Simulation summary

Q: What does SevenNet-l3i5 (machine-learned potential) give for BeZnPbTe3 in Cc?
A: The formation energy from the elements is -0.3 eV/atom.

Task: estimate the HSE result for trigonal ordered Cd$_{0.5}$Hg$_{0.5}$S$_{0.25}$Se$_{0.75}$ in P3m1.
Answer: lowest Γ-point phonon frequency excluding acoustic modes (imaginary reported as negative) 22.18 cm^-1

Task: estimate the r2SCAN+D4 result for rhombohedral Cs1 Sb1 Te2 in R3m.
Answer: average volume per atom 39 A^3/atom

Q: What does optB86b-vdW give for monoclinic Ag2 Au4 In1 in Cm (remark: doubtful: it includes the strain energy of another functional's geometry)?
A: The enthalpy of mixing ΔH$_{mix}$ from the C2/m end members Ag$_6$In and Au$_6$In is -43.62 meV/atom.

Task: estimate the r2SCAN+rVV10 result for monoclinic K1 La1 Rb1 S3 Te1 Y1 in Pm.
Answer: formation energy from the elements -2.1 eV/atom

Task: estimate the r²SCAN result for V6WSi in Pm-3.
Answer: D(E) averaged from about 0.2 eV below to about 0.2 eV above E$_F$ 0.746 states/eV per atom

Q: What does HSE give for tetragonal ordered In$_{0.5}$Al$_{0.5}$As$_{0.5}$P$_{0.5}$ in P$\bar{4}$m2?
A: The calculated minimum vertical band gap is 1.776 eV.

Task: estimate the PET-OMAD-S (machine-learned potential) result for tetragonal Mg1 Pd2 Pt1 in P4/mmm.
Answer: average volume per atom 15 A^3/atom

Q: What does r²SCAN give for monoclinic Ba2 Ca1 O6 W1 in C2/m (uniaxial strain ε = +1% along [001])?
A: The a-axis length is 10.30 Å, the lattice parameter b is 5.912 Å, the lattice parameter c is 6.022 Å, the density ρ is 6.628 g/cm³, the average nearest-neighbour interatomic distance is 2.133 Å and the minimum first-shell distance around Ba is 2.778 Å.

Task: estimate the HSEsol result for hexagonal Al1 Ni2 Sc1 in P6$_3$/mmc.
Answer: average volume per atom 14 A^3/atom

Task: estimate the SOGGA result for PbMg4Te2SSe2 in Cm.
Answer: average volume per atom 23 A^3/atom

Task: estimate the PET-OMat-S (machine-learned potential) result for rhombohedral ordered In$_{0.4}$Al$_{0.6}$P in R3m.
Answer: second-order elastic constant C$_{44}$ 34.43 GPa, polycrystalline Poisson's ratio ν (Hill average) 0.272, Vickers hardness predicted by an empirical model 5.848 GPa, aggregate compressional wave velocity V$_P$ 6.056 km s⁻¹, polycrystalline shear wave velocity 3.392 km s⁻¹ and Debye temperature Θ$_D$ from the average sound velocity 395.4 K

Task: estimate the PET-MAD-S 1.6 (machine-learned potential) result for monoclinic C1 La4 S2 Se1 in P2/m (remark: without LO-TO splitting).
Answer: highest optical phonon frequency at Γ 334 cm^-1

Task: estimate the PBEsol+D3 result for AlSe in R-3m.
Answer: average volume per atom 24 A^3/atom

Task: estimate the GGA-PBEsol result for monoclinic Au1 Sn1 in P2$_1$/m.
Answer: electron-phonon resistivity at 300 K 12 μΩ·cm
In the lab, Au1 Sn1 (P63/mmc) shows a resistivity of 11.1 μΩ cm (298 K).

Q: What does r²SCAN give for rock-salt CdS in Fm-3m (+3% uniaxial strain along [001])?
A: The average volume per atom is 21 A^3/atom.
When unstrained CdS (F-43m) is measured, the volume is 24.81 Å³/atom (diffraction).

Q: What does r²SCAN give for tetragonal Au1 Mo1 Ni1 Ti1 in P4mm?
A: The ρλ perpendicular to the c-axis is 7.510 10⁻¹⁶ Ω m² and the c-axis resistivity scaling figure of merit (ρ$_{0λ}$) is 14.96 10⁻¹⁶ Ω m².

Task: estimate the LDA result for rhombohedral Ca1 Ni4 O8 in R$\bar{3}$m.
Answer: magnetic moment 0.1 μB per atom

Q: What does HSE give for orthorhombic Cd2 Hg1 S1 Te2 in Imm2?
A: The calculated E$_{gap}$ is 0.9 eV.

Q: What does r²SCAN give for monoclinic Br2 Cl4 Cs2 Hf1 in C2/m (biaxially strained by +3% in the (100) plane) (remark: without LO-TO splitting)?
A: The highest optical phonon frequency at Γ is 304 cm^-1.

Task: estimate the HSE12 result for monoclinic ordered Cs$_2$CaTe$_{0.5}$S$_{1.5}$ in Cm.
Answer: calculated E$_{gap}$ 3.5 eV

Task: estimate the GGA-PBEsol result for trigonal C2 Mo1 Si1 Ti2 in P3m1.
Answer: bulk modulus 220 GPa

Task: estimate the revTPSS result for Hf2MnRu in Fm-3m (on the lattice of Ta2MnRu).
Answer: D(E) averaged from about 0.2 eV below to about 0.2 eV above E$_F$ 0.735 states/eV per atom, mean carrier speed at the Fermi energy 4.269 10⁵ m/s and largest local magnetic moment (spin contribution) 0.263 μB

Task: estimate the GGA-PBEsol result for tetragonal B3 C1 Fe8 in P422.
Answer: density ρ 7.960 g/cm³, average nearest-neighbour interatomic distance 2.097 Å, a-axis length 4.946 Å, lattice parameter c 4.188 Å and average distance from the Fe site to its 4 nearest neighbors 2.119 Å

Task: estimate the r²SCAN result for orthorhombic Ca3 Mg1 O4 in Cmmm.
Answer: a-axis length 6.602 Å, lattice parameter b 9.329 Å, lattice parameter c 3.302 Å, density ρ 3.406 g/cm³, average nearest-neighbour interatomic distance 2.299 Å and minimum first-shell distance around Ca 2.334 Å

Q: What does rev-vdW-DF2 give for hexagonal YSi$_2$ (+3.6% shear deformation between [0001] and [1$\bar{1}$00])?
A: The D(E) averaged from about 0.2 eV below to about 0.2 eV above E$_F$ is 0.581 states/eV per atom, the mean carrier speed at the Fermi energy is 6.934 10⁵ m/s, the E$_{strained}$ − E$_{unstrained}$ is 3.450 meV/atom and the shear stress τ is 1.705 GPa.

Q: What does r²SCAN give for AgHg2InSe4 in I-42m?
A: The average volume per atom is 29 A^3/atom.

Q: What does GGA-PBEsol give for monoclinic Al2 I1 Li1 S3 in Cm?
A: The lowest Γ-point phonon frequency excluding acoustic modes (imaginary reported as negative) is 36.34 cm^-1, the relative permittivity ε$_r$ (electronic contribution, averaged over directions) is 4.590 and the long-wavelength index of refraction (isotropic average) is 2.142.

Task: estimate the LDA result for monoclinic Al4 B1 Ga1 N6 in Cm.
Answer: harmonic mean of the directional hole effective masses 0.759 m_e

Task: estimate the MACE-MPA-0+D3(BJ) (machine-learned potential) result for tetragonal ordered Cd$_{0.5}$Hg$_{0.5}$S in I$\bar{4}$2d.
Answer: formation energy from the elements -0.4 eV/atom

Task: estimate the r²SCAN result for monoclinic ordered Cs$_{1.5}$Rb$_{0.5}$AuBi in Pm.
Answer: m$_e$* 0.24 m_e

Task: estimate the HSE result for orthorhombic Al2 Cu1 Ru1 in Cmmm (remark: doubtful: it includes the strain energy of another functional's geometry).
Answer: formation energy from the elements -0.6 eV/atom